Calculated properties

monoclinic RbPt₂IrSe₆ [C2/m] by HSE06 → calculated bandgap 0.0 eV
tetragonal CaHgMo₂O₈ [I-4] by HSE06 → calculated bandgap 3.3 eV
Ca3Te2Se [P63/mmc] by HSE06 → calculated bandgap 2.4 eV
triclinic VP₂O₇ [P-1] by HSE06 → calculated bandgap 2.6 eV
orthorhombic ZnInSbTe [Pmn2₁] by r2SCAN+rVV10 → calculated bandgap 0.7 eV
hexagonal Be₃In₂Si₆O₁₈ [P6/mcc] by HSE06 → calculated bandgap 5.9 eV
triclinic RbZn₂VMoO₈ [P-1] by HSE06 → calculated bandgap 4.6 eV
monoclinic Cu₅Ga₂Al₃O₁₀ [C2/m] by HSE06 → calculated bandgap 3.1 eV
rhombohedral CaSnN₂ [R-3m] by HSE06 → calculated bandgap 2.9 eV; vs experimental value: band gap = 2.3 eV (UV-vis diffuse reflectance)
orthorhombic LiLaCu₂Se₃ [Pnma] by HSE06+D3 → calculated bandgap 1.7 eV
monoclinic LiMg₂Al₂PTe₄ [P2₁] by DD-r2SCANH with spin-orbit coupling → calculated bandgap 3.4 eV
rhombohedral RhPd₄HgCd₄ [R3m] by HSE06+D3 → calculated bandgap 0.0 eV
orthorhombic CuMg₁₄AlO₁₆ [Pmmm] by HSE06 → calculated bandgap 2.6 eV
monoclinic Pb₂ZnSF₄ [Pm] by r2SCAN → calculated bandgap 3.2 eV
monoclinic LaNd₃Ga₄O₁₂ [Pm] by HSE06 (remark: 4f levels left out) → calculated bandgap 5.5 eV
tetragonal LiMgOF [P4/nmm] by HSE06 → calculated bandgap 7.2 eV
tetragonal Cs₂Ba₃Mo₃Re₂O₂₀ [I-42d] by HSE06 → calculated bandgap 4.7 eV
tetragonal bismuth trioxide [P4₂/n] by an optimally tuned hybrid with spin-orbit coupling → calculated bandgap 2.5 eV; vs experimental value: Bi2O3 (α, monoclinic, P21/c): band gap = 2.8 eV
Si39BC39As [P1] by HSE06 → calculated bandgap 2.9 eV
hexagonal barium aluminum niobate [P6₃/mmc] by HSE06 → calculated bandgap 3.0 eV
Pt7Zn [Fm-3m] by r2SCAN → calculated bandgap 0.0 eV
PtSb32O47 [P1] by r2SCANh → calculated bandgap 2.3 eV
monoclinic Zn₃Ta₂O₈ [C2/c] by HSE06 → calculated bandgap 5.4 eV; vs experimental value: band gap = 4.5 eV (powder, UV-Vis diffuse reflectance)
InAl2N3 [P61] by HSE06 → calculated bandgap 3.2 eV
tetragonal InAlN₂ [I-42d] by HSE06 → calculated bandgap 2.6 eV; vs experimental value: Al0.5In0.5N (alloy, wurtzite, P63mc): optical gap = 2.56 eV (film, sputtered on sapphire, degenerate n-type 10^20-10^21 cm-3, Burstein-Moss shifted)
rhombohedral Sr₃Al(BO₃)₃ [R-3] by DD-r2SCANH with spin-orbit coupling → calculated bandgap 8.8 eV
rhombohedral NaLi₂In₃Rh₄F₂₄ [R-3] by HSE06 → calculated bandgap 3.4 eV
SrLa2Y5NiBi6S2 [P63mc] by r2SCAN+rVV10 → calculated bandgap 0.0 eV
orthorhombic SmWN₃ [Pna2₁] by HSE06 (remark: 4f levels left out) → calculated bandgap 1.9 eV
tetragonal Ba₃YCu₄O₈ [P4/mmm] by r2SCAN → calculated bandgap 0.0 eV
orthorhombic CaHf₂N₃ [Fddd] by r2SCAN → calculated bandgap 0.0 eV
monoclinic antimony(V) fluoride [C2/c] by HSE06 → calculated bandgap 6.3 eV